DFT results

crystal	space group	measured	method	result
Hf₄V₂Ga₃C₃	C2/c, monoclinic	-	r2SCAN	states at Fermi level with spin-orbit coupling 0.38 per eV per atom
Li₅AlSi₂O₈	C2, monoclinic	-	r2SCAN	energy above hull 17 meV/atom; cohesive energy 5.50 eV/atom; density 2.52 g/cm³
Zn₇Al₆	R-3m, rhombohedral	-	r2SCAN	unscreened plasma energy of free electrons 8.48 eV; least unscreened plasma energy over polarisations 8.42 eV; lowest plasmon 14.12 eV; plasmonic quality −ε1/ε2 at 633 nm 2.5; sunlight absorbed by an opaque piece 10 %; daylight through a 10 nm film 9 %
Ba₃Au₂Zn₄	C2/m, monoclinic	-	r2SCAN	reflectance (450 nm) 55 %; reflectance (550 nm) 66 %; reflectance (633 nm) 64 %; reflectance (650 nm) 64 %
Sr₂RhAuAl₄	Amm2, orthorhombic	-	r2SCAN	shear modulus 36.1 GPa; Young's modulus 89.7 GPa; Poisson ratio 0.24; density 5.34 g/cm³; hydrostatic bulk modulus 55.5 GPa; universal anisotropy index 0.72
YSc₂Al	P4/mmm, tetragonal	-	r2SCAN	calculated band gap 0.0 eV
Sc3Rh2Ga3Ge	P-62m	-	r2SCAN	plasma frequency 3.55 eV; rms Fermi velocity 3.97 ×10⁵ m/s; resistivity times mean free path 16.6 ×10⁻¹⁶ Ω m²; lowest plasma frequency 3.39 eV; highest plasma frequency 3.84 eV; resistivity times mean free path along best axis 16.3 ×10⁻¹⁶ Ω m²
Y₃IrPd₂Al₃	P-62m, hexagonal	-	r2SCAN	field gradient Vzz (Y) 3.55 ×10²¹ V/m²; field gradient's asymmetry (Y) 0.21; field gradient Vzz (Pd) 11.1 ×10²¹ V/m²; field gradient's asymmetry (Pd) 0.00; quadrupole coupling size (Pd) 177 MHz; highest NQR line (Pd) 53.2 MHz
PdPuO₄	P2₁/c, monoclinic	-	r2SCAN	magnetic moment 0.0 μB/atom
KLiTeI₆	P312, trigonal	-	r2SCAN shifted to the HSE06 gap + SOC	refractive index at long wavelengths 2.49; electronic permittivity 6.19; refractive index at 589 nm 3.35; birefringence at long wavelengths 0.091; birefringence at 589 nm 0.406; onset of direct absorption at 1 per μm 2.10 eV
CuAsSe	Pbcn, orthorhombic	-	r2SCAN	mean Bader basin volume (Cu) 15.2 Å³; mean Bader basin volume (As) 22.6 Å³; mean Bader basin volume (Se) 26.4 Å³
Ba₆Zn₂Ga	Immm, orthorhombic	-	r2SCAN	electrons per atom (filled shells, Ga 4p) 3.3; band centre from the Fermi level (filled shells, Ga 4p) -0.77 eV
EuNpO₄	R-3m, rhombohedral	-	r2SCAN+U	states at the Fermi level per eV per atom of its element (Eu 5d) 0.005; states at the Fermi level per eV per atom of its element (Eu 4f) 0.89; states at the Fermi level per eV per atom of its element (Np 6d) 0.002; states at the Fermi level per eV per atom of its element (Np 5f) 0.15; states at the Fermi level per eV per atom of its element (O 2p) 0.048
Hf₂ZrTi₃N₆	C2/m, monoclinic	-	r2SCAN	field gradient Vzz (Hf) -0.99 ×10²¹ V/m²; field gradient's asymmetry (Hf) 0.25; quadrupole coupling size (Hf) 80.4 MHz; highest NQR line (Hf) 17.1 MHz; field gradient Vzz (Zr) 0.13 ×10²¹ V/m²; field gradient's asymmetry (Zr) 0.67
ZnInGa₆	Pmm2, orthorhombic	-	r2SCAN	nearest neighbours (Zn–Ga) 2.67 Å; nearest neighbours (Ga–Ga) 2.73 Å; nearest neighbours (In–In) 2.75 Å
Sc₅Ag₃	P4/mmm, tetragonal	-	r2SCAN	formation energy -0.2 eV/atom
SrCo(PO₄)₂	R-3, rhombohedral	-	r2SCAN+U	hole mass (in the ab plane) 3.4 m_e; hole mass (along c) 12 m_e
NaBaB9O15	R3c	volume = 11.88 Å³/atom (diffraction)	r2SCAN	volume 12 Å³/atom
Cs₂NaHoCl₆	Fm-3m, cubic	-	r2SCAN+rVV10	bulk modulus 25 GPa
Na₂MnGeBr₆	R3, rhombohedral	-	r2SCAN+U+rVV10	nearest neighbours (Mn–Br) 2.64 Å; nearest neighbours (Ge–Br) 2.73 Å; nearest neighbours (Na–Br) 2.86 Å
ThTa₄O₁₂	I4/mmm, tetragonal	-	r2SCAN	energy above hull 57 meV/atom; cohesive energy 7.47 eV/atom; density 7.96 g/cm³; formation energy with spin-orbit coupling -3.235 eV/atom
C₁₄H₃₄CuN₄O₁₈S₂	P-1, triclinic	-	r2SCAN+rVV10	mean Bader charge (N) -1.36 e; mean Bader charge (H) 0.47 e; mean Bader charge (Cu) 1.32 e; mean Bader charge (C) 0.27 e; mean Bader charge (O) -1.33 e; mean Bader charge (S) 4.07 e
NdTbH₂I₄	P-6m2, hexagonal	-	r2SCAN+rVV10	volume 28 Å³/atom
NiCu3	R-3m	-	r2SCAN	absorption of a small sphere in water (400 to 700 nm) 21 μm²/μm³; absorption of a small sphere in water (700 to 1350 nm) 4.0 μm²/μm³
MgMn₃TiO₈	Cm, monoclinic	-	r2SCAN+U	gap slope with pressure -8.6 meV/GPa; calculated gap slope with log volume 1.12 eV; calculated least direct gap slope with log volume 0.62 eV; log moment slope with log volume 0.28; hydrostatic bulk modulus 131 GPa
K₃Dy₃US₈	R-3m, rhombohedral	-	r2SCAN+rVV10	volume 27 Å³/atom
quaternary Heusler MnCoNiSn	F-43m, cubic	-	r2SCAN	nearest neighbours (Co–Sn) 2.61 Å; nearest neighbours (Mn–Co) 2.61 Å; nearest neighbours (Mn–Ni) 2.61 Å
BiAlAsO₆	P-31c, trigonal	-	r2SCAN	permittivity at 633 nm (ε1) 4.0; permittivity at 633 nm (ε2) 1.4
ZrPd6Cu5	Cmmm	-	r2SCAN	permittivity at 633 nm (ε1) -2.2; permittivity at 633 nm (ε2) 26
BaLa₂Si₆	P6/mmm, hexagonal	-	r2SCAN	field gradient Vzz (Ba) 2.93 ×10²¹ V/m²; field gradient's asymmetry (Ba) 0.00; quadrupole coupling size (Ba) 16.7 MHz; highest NQR line (Ba) 8.35 MHz; field gradient Vzz (La) -1.65 ×10²¹ V/m²; field gradient's asymmetry (La) 0.00
HgAlCl₄	P-1, triclinic	-	r2SCAN+rVV10	electron mass (at 3° from [111]) 0.84 m_e; electron mass (at 31° from [01−1]) 2.7 m_e; electron mass (at 17° from a) 7.4 m_e
C₉H₆FNO₂	P2₁/c, monoclinic	-	r2SCAN+rVV10	field gradient Vzz (N) -4.92 ×10²¹ V/m²; field gradient's asymmetry (N) 0.36; quadrupole coupling size (N) 2.43 MHz; highest NQR line (N) 2.04 MHz; field gradient Vzz (F) 27.5 ×10²¹ V/m²; field gradient's asymmetry (F) 0.17